First-principles data

crystal; symmetry; system; theory; calculated band gap [eV]; experimental value
rhombohedral Ni2Bi3; R-3c; -; HSE06 hybrid DFT; 0.0; -
CuAlSi2N4; I-4; -; HSE06 hybrid DFT; 3.5; -
orthorhombic Ag6Au2Te3S; Imm2; -; HSE06 hybrid DFT; 0.8; -
orthorhombic Na3RhO2; Ibam; -; HSE06 hybrid DFT; 0.0; -
monoclinic MnInO(AsO4); Cc; -; r2SCAN+U+rVV10; 1.1; -
orthorhombic Mn3RuSi; P2_12_12_1; -; r2SCAN meta-GGA; 0.0; -
monoclinic Mg3Al3N5; P2/m; -; GW (G₀W₀@r2SCAN); 4.0; -
cubic MgTe; Pm-3n; -; an optimally tuned hybrid with spin-orbit coupling; 3.9; MgTe (phase not stated): band gap = 3.49 eV
monoclinic Bi4As2S3; C2/m; -; HSE06+D3; 0.2; -
monoclinic MnCr5N3; Cm; -; r2SCAN meta-GGA; 0.0; -
orthorhombic ZnNb2Se4; Pnnm; non-spin-polarized; r2SCAN+rVV10; 0.2; -
monoclinic Ca5GeP2; C2/c; -; r2SCAN meta-GGA; 0.4; -
triclinic Li3AlSiO4(CO3); P-1; -; HSE06 hybrid DFT; 7.4; -
Y3GaO6; Ibca; -; r2SCAN+U; 3.7; Y3GaO6 (Cmc21): band gap = 5.49 eV (powder, UV-visible absorption)
ZnInTe; Amm2; -; r2SCAN+rVV10; 0.0; -
orthorhombic ZnAlN; Cmc2_1; -; r2SCAN meta-GGA; 0.0; -
Cs3TlI4; R-3m; -; r2SCAN+rVV10; 3.3; -
trigonal CaZn2F6; P-31m; -; r2SCAN meta-GGA; 5.5; -
orthorhombic Na2AuAs; Cmcm; -; HSE06 hybrid DFT; 0.7; -
monoclinic Sc5AsP3; Cm; -; HSE06 hybrid DFT; 0.0; -
cubic Ti3Mn3C; Fd-3m; non-spin-polarized; r2SCAN meta-GGA; 0.0; -
CdBr2Cl3; P1; start: HSE06; GW (G₀W₀@HSE06); 3.9; -
monoclinic NbSe; P2_1/m; -; r2SCAN+rVV10; 0.0; -
La2MoO6; P-3c1; -; r2SCAN meta-GGA; 2.5; La2MoO6 (I-42m): band gap = 3.65 eV (powder, absorption edge from reflection spectrum)
Au3TaSe4; P-43m; -; HSE06 hybrid DFT; 1.3; -
monoclinic LiCuMgCrO4; P2/m; -; r2SCAN+U; 1.9; -
triclinic CoTi2WN5; P-1; -; r2SCAN meta-GGA; 0.6; -
Ruddlesden–Popper Sr3Ti2O7; I4/mmm; -; HSE06 hybrid DFT; 3.4; band gap = 3.22 eV (powder, photoelectrochemical photocurrent spectrum)
trigonal Mg2Fe2Re2O9; P-3c1; -; HSE06 hybrid DFT; 1.8; -
rhombohedral Pt3B2; R-3c; -; r2SCAN meta-GGA; 0.0; -
monoclinic GaTe2O4F3; C2/c; -; HSE06+D3; 5.0; -
tetragonal Ca2B6O11; P4bm; -; DD-r2SCANH; 10.4; -